Computed values

Compound & Symmetry & System & Method & Remark & Result & experiment \\
\hline
FeVO4 & Cmcm & - & WC & - & largest spin moment on one atom 3.769 μB & FeVO4 (P-1): ordered moment 4.51 μB (for Fe, the largest of three sites, along the ellipse's major axis, at 2 K, by neutron diffraction) \\
Co2RuO4 & Imma & - & HSE03 & - & largest spin moment on one atom 2.467 μB & - \\
Rb2Fe2ZnO4 & C2/c & - & PBE+U & - & largest spin moment on one atom 3.660 μB & - \\
Cs2RbFe2F9 & P63/mmc & - & DFT (r2SCAN) & - & largest spin moment on one atom 4.240 μB & - \\
MnBi2Te4 & - & free-standing 2D crystal & DFT (r2SCAN) & - & largest spin moment on one atom 4.397 μB & - \\
Pb2CoWS6 & Fm-3m & under 8 GPa & AM05 & - & largest spin moment on one atom 0.525 μB & - \\
rutile NiF2 & P42/mnm & - & PBE+U & - & largest spin moment on one atom 1.768 μB & ordered moment 2 μB (tetragonal, for Ni, 23 K) \\
LiFeOF2 & C2/c & - & PBE+U & - & largest spin moment on one atom 4.360 μB & - \\
O3-type NaCrO2 & - & under uniaxial strain of -3% in the [1-100] direction, other dimensions fixed & DFT (LDA) & not the ground state & largest spin moment on one atom 2.981 μB; energy relative to the unstrained cell 9.470 meV/atom; uniaxial stress, positive in tension -10.71 GPa & - \\
MoPdSi & F-43m & - & DFT-PBE & - & largest spin moment on one atom 1.517 μB & - \\
Li10CoSn3O12 & C2 & - & PBE+U & - & largest spin moment on one atom 2.710 μB & - \\
Pb2TiVS6 & Pmm2 & +1.6% isotropic strain within the (001) plane & DFT (r2SCAN) & - & largest spin moment on one atom 1.143 μB & - \\
Ti3VO8 & P63mc & - & DFT-PBEsol & - & largest spin moment on one atom 0.635 μB; energy relative to the Cmmm (form 1) structure 83.39 meV/atom & - \\
BaCaCr2O6 & P4/mmm & -3% isotropic strain within the (001) plane & DFT (r2SCAN) & not the ground state; doubtful & largest spin moment on one atom 1.964 μB & - \\
Sr2TiVO6 & P4/mmm & - & HSEsol & - & largest spin moment on one atom 1.038 μB & - \\
MnSe & R-3m & - & DFT-PBEsol & - & largest spin moment on one atom 4.081 μB & - \\
Cs2Ni3TiF12 & R-3m & - & PBE+U & - & largest spin moment on one atom 1.840 μB & - \\
MnO & R-3m & - & PBE+U & - & largest spin moment on one atom 4.227 μB & ordered moment 4.7 μB (NaCl type, rhombohedrally distorted, for Mn) \\
LaGdV2O6 & P4/mmm & - & hybrid DFT (HSE06) & not the ground state & largest spin moment on one atom 7.014 μB & - \\
MnGa4 & Im-3m & - & DFT-PBE & - & largest spin moment on one atom 1.031 μB & ordered moment 0.8 μB (for Mn, at 1.5 K, by neutron powder diffraction, on a polycrystal) \\
MnIn2O4 & Fd-3m & +1.5% biaxial strain in the (001) plane, other dimensions held & AM05+U & - & largest spin moment on one atom 4.603 μB & - \\
AgNiFeF6 & P42nm & - & DFT (r2SCAN) & - & largest spin moment on one atom 4.230 μB & - \\
Pb5V4SnO15 & Cm & - & DFT (r2SCAN) & - & largest spin moment on one atom 1.010 μB & - \\
Mg2NiRhO5 & Cc & - & DFT (r2SCAN) & - & largest spin moment on one atom 1.720 μB & - \\
spinel CdCr2S4 & Fd-3m & - & hybrid DFT (HSE06) & - & largest spin moment on one atom 2.876 μB & ordered moment 3 μB (normal cubic spinel, single crystal, for Cr, 2 K, SQUID magnetometry) \\
CuCrOS & Pm & - & DFT-PBEsol & - & largest spin moment on one atom 2.709 μB; hole mass (harmonic mean over directions) 1.370 m_e & - \\
Ba2Co4P3As & Amm2 & - & DFT-PBE & - & largest spin moment on one atom 0.360 μB & - \\
CaCdFe4O8 & R3m & lattice parameters set to CaZnFe4O8 values & PBE+U & - & largest spin moment on one atom 4.088 μB & - \\
CaCu3Mn4O12 & Im-3 & - & DFT (r2SCAN) & - & largest spin moment on one atom 3.330 μB & - \\
Ag2MnCoO3 & P212121 & - & DFT (r2SCAN) & - & largest spin moment on one atom 4.410 μB & - \\
Rb2KMn2O4 & Cmcm & - & DFT (r2SCAN) & - & largest spin moment on one atom 3.470 μB & - \\
FeCr2PtO6 & Cmmm & - & DFT (r2SCAN) & - & largest spin moment on one atom 4.110 μB & - \\